DFT results

ilmenite CdTiO3 in R-3, +1% biaxial strain in the (0001) plane; LDA; E_strained − E_unstrained 2.558 meV per atom; mean in-plane normal stress in the tension-positive convention 3.553 GPa
WMo in Cmmm; GGA-PBEsol; cell parameter a 3.143 angstrom; b-axis lattice constant 4.456 angstrom; unit-cell edge length c 4.431 angstrom; mass density 14.97 g/cm³; average nearest-neighbor distance ⟨dNN⟩ 2.716 angstrom
NaCl-type SeSn; rev-vdW-DF2; volume 27 A^3/atom; vs observed: volume 27.27 Å³/atom (diffraction)
MoN₂W in P6₃/mmc; GGA-PBEsol; frequency of the lowest Γ-point optical mode (negative values denote imaginary frequencies) 80.66 cm-1
NbOS in Cmmm, at 9 GPa; GGA-PBE; longest O bond length in the first coordination shell 2.062 angstrom; volume change -4.979 %
CaHf₂O₆Pb in P4/mmm, at p = 3 GPa; GGA-PBE; volume 14 A^3/atom
AgMnO₂ in Cmcm, (001) in-plane biaxial strain of +3%; GGA-PBEsol; largest atomic spin magnetic moment 3.658 μB; mean in-plane normal stress in the tension-positive convention 5.525 GPa
MnTe in Fm3̄m; GGA-PBEsol; elastic tensor component C12 13.22 GPa; elastic tensor component C44 20.92 GPa; largest atomic spin magnetic moment 3.938 μB; Voigt-Reuss-Hill Poisson ratio ν_VRH 0.248; polycrystalline longitudinal elastic wave velocity vl 3.743 km/s; vt (polycrystal) 2.168 km/s; vs observed: MnTe (NiAs type, P63/mmc): ordered moment 5 μB (for Mn); MnTe (hexagonal, P63/mmc): longitudinal speed of sound 3.32 km/s (306 K, in 40 kOe magnetic field), transverse speed of sound 1.83 km/s (81 K, in 40 kOe magnetic field)